PbSnO3 (lead metastannate) (space group P4mm) by LDA -> volume 13.7 Å³ per atom [observed: PbSnO3 (Fd-3m): volume 15.39 Å³/atom (diffraction)]
scheelite-type zirconium silicate, +1% biaxial strain in the (100) plane by rigid-ion Morse (force field) -> volume 10.1 Å³ per atom [observed: unstrained ZrSiO4 (I41/a): volume 9.81 Å³/atom (diffraction)]
SnGeSe2, sheet, +1.6% uniaxial strain in its plane, at right angles to a shortest lattice vector by HSE06 (remark: doubtful: the k-points may have missed a band edge, or a crossing of bands) -> ionization potential 4.39 eV
Mg4PbSiO8 (space group F-43m) by PBEsol -> static dielectric constant 11.3
HfTaTi2O8 (space group Pmmm) by CHGNet 0.3.0 (machine-learned potential) -> volume 11.6 Å³ per atom
Mn2TiMoO7 (space group Cm), on the lattice of Mn2GeMoO7 by PBEsol+U -> net magnetic moment 0.91 μB per atom
ZrCl4 (zirconium tetrachloride) (space group P2/c) by MACE-MPA-0+D3(BJ) (machine-learned potential) -> volume 28.4 Å³ per atom [observed: volume 27.82 Å³/atom (diffraction)]
Ba3SrO4 (space group Pm-3m) by rigid-ion Morse (force field) -> volume 19.9 Å³ per atom
RbLiTa2O6 (space group Fm-3m) by PBEsol -> formation energy -2.65 eV per atom
Zr2Ti2Ge3Si5 (space group C2) by RPBE -> calculated band gap 0.00 eV
CrPdOSe (space group Pm), +1.5% uniaxial strain along [100] by LDA -> density of states within about 0.4 eV of the Fermi level 0.668 states/eV per atom, largest spin moment on one atom 1.977 μB, energy relative to the unstrained cell 0.977 meV/atom, uniaxial stress, positive in tension 1.669 GPa
BC2N (space group Pmm2) by GW (G0W0 from PBE) -> calculated smallest direct gap 3.313 eV
Sn2Si5 (space group Imma) by PBE -> formation energy 0.11 eV per atom
Ca8ZnCuO10 (space group R-3m) by PBE -> density of states within about 0.4 eV of the Fermi level 0.137 states/eV per atom, spin polarisation near the Fermi level -86.82 %, largest spin moment on one atom 0.550 μB
WTi3O8 (space group C222) by LDA -> largest spin moment on one atom 0.333 μB
AlB2 (aluminum diboride) (space group P6/mmm) by PBE -> density of states within about 0.2 eV of the Fermi level 0.124 states/eV per atom
ScInS3 (space group Cm) by PBEsol -> calculated band gap 0.96 eV
NaAgCl2 (space group R3m) by HSE06@PBE -> calculated smallest direct gap 3.540 eV
Ag5CuSn2 (space group Pmm2), +1.5% uniaxial strain along [100] by PBEsol -> longest distance from Ag to its first shell of neighbours 2.989 Å, mean transverse strain -0.476 %
HfSnSe2Te2, 2D form, +4.8% biaxial strain in its plane by r2SCAN -> work function 6.00 eV
W2MoSi6 (space group C222), +1.2% biaxial strain in the (100) plane by PBEsol -> energy relative to the unstrained cell 6.058 meV/atom, mean in-plane stress, positive in tension 6.032 GPa
cubic La2O3 (space group Ia-3), +2.4% biaxial strain in the (111) plane by PBEsol -> energy relative to the unstrained cell 11.85 meV/atom, mean in-plane stress, positive in tension 4.279 GPa
BaTlSiH (space group P3m1) by PBEsol (remark: doubtful) -> mean distance from the Tl site to its first shell of neighbours 2.091 Å
Zn2STe (space group R3m), +0.8% biaxial strain in the (0001) plane by PET-OMAD-S (machine-learned potential) -> lowest optical phonon at the zone centre (negative if imaginary) 50.96 cm⁻¹
Gd5Sb2O10Br (space group C2/m) by PBE+U -> formation energy -3.19 eV per atom
Sr2HfRuO6 (space group I4/m) by PBEsol (remark: doubtful) -> largest spin moment on one atom 1.053 μB
thiospinel iron chromium sulfide, at 2.5 GPa by PET-OMat-S (machine-learned potential) -> volume 17.0 Å³ per atom [observed: FeCr2S4 (Fd-3m) at ambient pressure: volume 17.83 Å³/atom (diffraction)]
Bi3AsO7 (space group P-1), -0.5% biaxial strain in the (001) plane by LDA -> mean electron effective mass 0.93 electron masses
KCr3NbO9 (space group Pmn21) by PBE+U -> lattice constant a 3.918 Å, lattice constant b 6.231 Å, lattice constant c 14.79 Å
TiHfCN (space group Cm), +1.5% uniaxial strain along [010], other dimensions held by r2SCAN -> density of states within about 0.4 eV of the Fermi level 0.276 states/eV per atom
CdSnSeTe (space group Ima2) by HSE06@PBE -> calculated band gap 0.57 eV
dolomite-type SrB2SnO6 by PBE -> lowest optical phonon at the zone centre (negative if imaginary) 114.9 cm⁻¹, mean electronic relative permittivity 3.207, long-wavelength refractive index (mean over directions) 1.791, birefringence (extraordinary less ordinary index) -0.150